Simulation summary

| compound | symmetry | case | method | remark | result | observed |
|---|---|---|---|---|---|---|
| bct Sn | I4/mmm | (001) surface, 10.5 Å film | PBE | - | mean distance to the closest neighbouring atom 3.255 Å; distance between the top and bottom atomic planes of the slab 8.520 Å; minimum interatomic distance 3.230 Å | - |
| Na4SiGeS4O2 | Cm | - | PBE | - | V/N 21.2 A^3/atom | - |
| InGa3Se4 | - | Zn atom occupying an In lattice site (ZnIn) in a sheet, site fraction 1/4 | PBE | - | ΔE_sub 0.61 eV | - |
| KFe2As2 | I4/mmm | (101) surface, film thickness 3.6 Å | PBE | - | mean distance to the closest neighbouring atom 2.541 Å; distance between the top and bottom atomic planes of the slab 2.655 Å; minimum interatomic distance 2.329 Å | - |
| ZrBr4 | P2/c | - | SCAN | doubtful | electron band mass 2.82 m₀ | - |
| monoclinic Cu2SnS3 | - | - | PBEsol | - | unit-cell edge length a 6.605 Å; lattice constant b 11.44 Å; unit cell dimension c 6.631 Å; calculated density 4.817 g/cm3; mean distance to the closest neighbouring atom 2.299 Å; conventional unit cell angle β 109.7 degrees | a = 6.653, b = 11.537, c = 6.665 Å (single crystal, single-crystal X-ray diffraction, on the paper's own axes), density = 4.708 g/cm³ (monoclinic, single crystal, X-ray density) |
| Bi2OS2 | - | Sn atom occupying a Bi lattice site (SnBi) (4-fold site) in a sheet, site fraction 1/8 | r2SCAN+D3(BJ) | doubtful | E_vac − EF 4.69 eV | - |
| TlIn3S4 | I-42m | - | vdW-DF | doubtful: the cell and its end members may not have kept one structure | mixing enthalpy with respect to I4/mcm TlS and I4/mcm InS 98.04 meV/atom | - |